Simulation summary

crystal, symmetry, case, experimental value, theory, remark, result
Ge2SbScSe5, P3m1, "two-dimensional (2D) nanosheet, 1 ML", -, DFT (LDA), doubtful, E_vac − E_VBM 6.4 eV
STe8, C2, -, -, DFT-PBEsol, doubtful, G_VRH 21.23 GPa; Young's modulus E in the Hill approximation 52.47 GPa; isotropic Poisson ratio (VRH) 0.235; vL (polycrystal) 3.114 km s⁻¹; polycrystalline shear wave velocity 1.831 km s⁻¹; elastic-constant Debye temperature TD 193.0 K
Al4In2NP5, P1, "neutral aluminum vacancy (V_Al) (site 3 of 4), periodic cell with 24 atoms", -, DFT-PBEsol, doubtful, net magnetic moment of the simulation cell (spin only) 0.136 μB; largest atomic spin magnetic moment 0.024 μB
CNNbTa, P3m1, "hydrogen substituting for nitrogen (H_N), 25% H substitution", -, LAK, -, density of electronic states g(E) within roughly 0.4 eV on either side of the Fermi level 0.382 states/eV per atom
O5Sn2Zn, Cmcm, "(001) facet, slab thickness = 5.1 Å", -, DFT-PBE, -, E_vac − E_VBM 6.0 eV
cubic silver oxide, Pn-3m, "(111) facet, slab thickness = 10.9 Å", -, HSE06+D3(BJ), -, E_vac − E_VBM 5.5 eV
ordered LiAl0.5Ga0.5O2, C222_1, -, -, DFT-r2SCAN, -, harmonic mean of the directional hole effective masses 2.737 mₑ
1T-titanium diselenide, -, -, -, SCAN, -, density of electronic states g(E) within roughly 0.2 eV on either side of the Fermi level 0.240 states/eV per atom; avg. Fermi velocity vF 3.975 10⁵ m/s
Mo2Re, Fmmm, "(100) surface, 7.8 Å film", -, DFT-r2SCAN, -, WF 4.0 eV
3C-silicon carbide, F-43m, "(110) facet, 4.6 Å film with H-terminated surfaces", -, DFT-r2SCAN, -, EA 2.4 eV
Na3Li3Bi2, P-6m2, "(11-20) surface, 5.2 Å film", -, DFT-PBE, -, E_vac − E_VBM 3.1 eV
GeIrNb, Pnma, -, "a = 6.455, b = 3.892, c = 7.411 Å (diffraction, on the paper's own axes)", DFT-PBE, -, unit-cell parameter a 6.498 Å; cell parameter along the b axis 3.919 Å; c 7.459 Å; theoretical density 12.51 g/cm³; mean nearest-neighbour (NN) spacing 2.550 Å; minimum atomic pair distance r_min 2.468 Å